* α-zirconium: r2SCAN volume 23.5 Å³/atom; vs experiment: volume 23.28 Å³/atom (diffraction)
* dicalcium aluminate (Ca2Al2O5) [Ima2]: r2SCAN volume 11.3 Å³/atom
* Y5SbSe4 [Immm]: r2SCAN+rVV10 volume 24.8 Å³/atom
* AuSbF6 [R-3]: r2SCAN volume 16.1 Å³/atom
* NpCdO4 [Cmmm]: r2SCAN volume 14.0 Å³/atom
* VCrScSe4 [Cm]: r2SCAN volume 21.0 Å³/atom
* CrIn3F6 [R-3]: r2SCAN volume 16.4 Å³/atom
* Zn2SnO4 [R-3]: HSE06 volume 13.1 Å³/atom
* barium zinc oxysulfide (BaZnOS) [Cmcm]: HSE06 volume 19.6 Å³/atom; vs experiment: volume 19.47 Å³/atom (240 K, diffraction)
* thoreaulite (Ta2SnO6): HSE06 volume 13.0 Å³/atom; vs experiment: Ta2SnO6 (Cc): volume 12.85 Å³/atom (diffraction)
* In2GeSe [I-42d]: r2SCAN+rVV10 volume 29.2 Å³/atom
* NbWB3 [Cmcm]: r2SCAN volume 9.7 Å³/atom
* Co9Ge4B2 [I-42m]: r2SCAN volume 10.7 Å³/atom
* B2 AlPd [Pm-3m]: r2SCAN volume 14.2 Å³/atom
* BiCa2 [I4/mmm]: r2SCAN+rVV10 volume 32.6 Å³/atom; vs experiment: volume 30.71 Å³/atom (diffraction)
* Mn3W2Si [P6_3/mmc]: r2SCAN volume 12.7 Å³/atom
* Ni2BaP3 [Cmcm]: r2SCAN volume 19.4 Å³/atom
* Mg3V4P6O24 [P-1]: r2SCAN+U volume 11.0 Å³/atom
* SnCa4S5 [I4/mmm]: HSE06 volume 23.5 Å³/atom
* K4IrO4 [C2/m]: r2SCAN volume 18.9 Å³/atom
* ordered Mg0.5Zn0.5TiO3 [R3]: HSE06 volume 10.2 Å³/atom
* AlSi3C3N [Pm]: SCAN volume 10.3 Å³/atom
* AlCu2BSe4 [I-4]: HSE06 volume 19.4 Å³/atom
* half-Heusler HfNiSn [F-43m]: r2SCAN volume 18.6 Å³/atom; vs experiment: volume 18.76 Å³/atom (diffraction)
* CaPr2Si2 [P4/mbm]: r2SCAN volume 26.7 Å³/atom
* MgCuSn [F-43m]: r2SCAN volume 19.6 Å³/atom; vs experiment: volume 20.09 Å³/atom (diffraction)
* Au2Sb3 [P63/mmc]: r2SCAN+D4 volume 24.0 Å³/atom
* Sr4CN4 [Pnma]: HSE06 volume 18.9 Å³/atom; vs experiment: volume 18.72 Å³/atom (150 K, diffraction)
* Sc2SiSe [Cmcm]: r2SCAN+rVV10 volume 19.0 Å³/atom
* SnPdRh [Pnma]: r2SCAN volume 16.2 Å³/atom
* In4GeBi2Te [I-42m]: r2SCAN volume 35.6 Å³/atom
* Al3AgSb2Te2 [P-4m2]: r2SCAN volume 30.1 Å³/atom